Simulation summary

AsLi<sub>4</sub>Na<sub>2</sub>Sb [I4<sub>1</sub>/amd, No. 141] was studied in HSE06, where its formation energy from the elements equals -0.66 eV/atom.
GdTi₁₄Ge₁₆TaO₄₈ [R3] was studied in r2SCAN+U+rVV10, where its formation energy from the elements equals -2.43 eV/atom.
CuMg(OH)4 [C2/c] was studied in r2SCAN+U+rVV10, where its mass density equals 3.02 g/cm³ and its energy relative to competing phases equals 34 meV atom⁻¹.
CuInO<sub>6</sub>Si<sub>2</sub> [C2/c, No. 15] was studied in r2SCAN, where its calculated band gap equals 0.95 eV.
Within r2SCAN, zircon-type scandium orthovanadate is found to have a net spin moment of 0.00 μ_B/atom.
PTe<sub>2</sub>Ti<sub>2</sub> [P-3m1, No. 164] was studied in r2SCAN+rVV10, where its net spin moment equals 0.00 μ_B/atom.
The (110) surface of Mo4N3 [Imm2] was studied in r2SCAN+rVV10, where its work function equals 4.64 eV.
Within r2SCAN, the (010) facet of HgSe<sub>3</sub>Zn<sub>2</sub> [Cc, No. 9] (remark: on (010), C next to Zn, H to Se and Zn) is found to have a r2SCAN activation energy for dissociation of adsorbed CH<sub>4</sub> of 2.11 eV, an activation barrier E<sub>a</sub> for dissociative adsorption of CH<sub>4</sub>(g) calculated with the r2SCAN functional of 2.02 eV and a transition-state energy E<sub>TS</sub> for dissociative adsorption of CH<sub>4</sub> (r²SCAN) of 2.02 eV.
Within r2SCAN, a neutral C vacancy in C<sub>3</sub>Cr<sub>2</sub>Hf<sub>2</sub> [C2/m, No. 12] (C-rich) is found to have a formation energy E<sub>f</sub> of 1.96 eV.
The (0001) surface of BaNi2V2O8 [R-3] was studied in r2SCAN (remark: on (0001), O next to Ba and V, H to O), where its r2SCAN activation energy for dissociation of adsorbed H<sub>2</sub>O equals 0.90 eV, its transition-state energy E<sub>TS</sub> for dissociative adsorption of H<sub>2</sub>O (r²SCAN) equals -0.02 eV and its final-state energy for H<sub>2</sub>O dissociation onto adjacent sites (r2SCAN) equals -0.08 eV.
Within r2SCAN, a neutral N vacancy in HfN<sub>4</sub>Si<sub>2</sub> [R-3m, No. 166] (N-rich) is found to have a formation energy E<sub>f</sub> of 4.22 eV.
The (010) facet of NO<sub>2</sub>TaTi<sub>2</sub> [C2/m, No. 12] was studied in r2SCAN, where its work function equals 2.93 eV.
Within r2SCAN+rVV10, BaPr2Lu2O7 [Cmc21] is found to have a volume of 15.6 Å^3/atom.
In the lab, Bi2O3 (alpha, monoclinic, P21/c) shows a bulk modulus of 85.4 GPa (powder, 300 K, high-pressure synchrotron XRD). bismuth sesquioxide [Fd-3m, No. 227] was studied in r2SCAN, where its bulk modulus K equals 31 GPa.
Within r2SCAN+U, scaled to measurement, strontium tungsten oxide [I4<sub>1</sub>/amd, No. 141] is found to have a r²SCAN+U emission energy E<sub>em</sub> of Mn²⁺ of 2.27 eV.
BNbW<sub>2</sub> [Cmcm, No. 63] was studied in PBEsol, where its volume equals 13.4 Å^3/atom.
In the lab, AgHgO4V (C2) shows a volume of 14.04 Å³/atom (293 K, diffraction). AgHgO<sub>4</sub>V [Pnma, No. 62] was studied in r2SCAN, where its volume equals 14.2 Å^3/atom.
Within HSE06+D3, Cs<sub>2</sub>GeMgSe<sub>2</sub>Te<sub>2</sub> [P-42<sub>1</sub>m, No. 113] is found to have a net spin moment of 0.00 μ_B/atom.
Ba<sub>3</sub>Cu<sub>4</sub>O<sub>8</sub>Y [P4/mmm, No. 123] was studied in r2SCAN, where its formation energy from the elements equals -2.04 eV/atom.
Within r2SCAN+rVV10, K2La5In2Te6 [P63mc] is found to have a formation energy from the elements of -1.56 eV/atom.
Within r2SCAN, Yb2Pa2O7 [Fd-3m] is found to have a mass density of 9.58 g/cm³, an energy relative to competing phases of 116 meV atom⁻¹, a crystal binding energy relative to isolated atoms of 7.01 eV/atom and a DOS at E<sub>F</sub> of 1.02 per eV per atom.
FGdNi<sub>12</sub>O<sub>31</sub>Zn<sub>7</sub> [Cm, No. 8] was studied in r2SCAN+U, where its G equals 45 GPa and its E equals 124 GPa.
Within r2SCAN, half-Heusler HfIrAs [F-43m] is found to have a formation energy from the elements of -1.00 eV/atom.
As measured, BiTe (P-3m1) has a density of 8.23 g/cm³ (tsumoite). tsumoite (bismuth monotelluride) was studied in r2SCAN+rVV10, where its mass density equals 8.00 g/cm³, its energy relative to competing phases equals 4 meV atom⁻¹, its crystal binding energy relative to isolated atoms equals 2.75 eV/atom and its DOS at E<sub>F</sub> equals 0.02 per eV per atom.
Ca<sub>7</sub>N<sub>6</sub>Ti [Ibam, No. 72] was studied in r2SCAN, where its net spin moment equals 0.00 μ_B/atom.
Within the study of a defect (r2SCAN, against HSE06's band edges), interstitial H in CaTa2O6 [Pmc21] is found to have a mid-gap defect formation energy in the most favourable chemical-potential limit of -0.15 eV.
Within HSEsol, Mg<sub>31</sub>S<sub>8</sub>SnTe<sub>24</sub> [Cmm2, No. 35] is found to have a volume of 30.2 Å^3/atom.
Ti4N5 [P-1] was studied in r2SCAN, where its G equals 161 GPa and its E equals 395 GPa.
Within PBEsol, the (151) facet of Ag<sub>2</sub>HfPd<sub>2</sub> [Cmcm, No. 63] is found to have a surface energy γ of 1.54 J/m².
Within r2SCAN+rVV10, As<sub>9</sub>Bi<sub>7</sub>O<sub>23</sub> [P1, No. 1] is found to have a formation energy from the elements of -1.33 eV/atom.
CdSiTe3 [C2221] was studied in r2SCAN+rVV10, where its volume equals 33.8 Å^3/atom.
Within the study of doping limits (r2SCAN, against HSE06's band edges), BaGa<sub>2</sub>Se<sub>4</sub> [Cccm, No. 66] is found to have an E<sub>pin</sub>(p-type) − E<sub>VBM</sub> of 0.11 eV and a CBM energy minus n-type Fermi-level pinning energy of -0.06 eV.